Computed values

PtAs2 [Pa-3]; PET-OMAD-S (machine-learned potential); volume: 17.9 Å3/atom; vs measured: volume = 17.70 Å³/atom (diffraction)
CaRbCsClI3 [Imm2]; MACE-MPA-0 (machine-learned potential); ΔEf: -1.87 eV/atom
ordered Hg0.5Zn0.5Se [P-4m2]; DFT-PBEsol; Voigt–Reuss–Hill shear modulus: 19.94 GPa; polycrystalline Young's modulus (Hill): 53.64 GPa; C11: 88.77 GPa; C12: 33.06 GPa; C13: 50.14 GPa; C33: 75.67 GPa
VCuAg2Te4 [P-42m]; DFT-r2SCAN; ΔEf: -0.24 eV/atom
β-Si3N4, [0001]–[11-20] shear strain: +1.12%; DFT-HSE06; computed direct band gap: 6.024 eV; strain energy per atom: 0.441 meV atom⁻¹; τ_shear: 1.218 GPa; vs measured: unstrained Si3N4 (Fd-3m): band gap = 5.05 eV
GaIn5P5As [P3m1], (11-20)-plane biaxial strain: +1%; DFT-PBEsol (remark: without LO-TO splitting); maximum zone-center phonon frequency (no LO-TO splitting): 345 cm⁻¹
Cu6AlIr [P4/mmm]; r2SCAN+SOC; ΔEf: -0.06 eV/atom
BSi2As [I-42d], (001)-plane biaxial strain: +0.75%; r2SCAN+D3(BJ); volume: 16.2 Å3/atom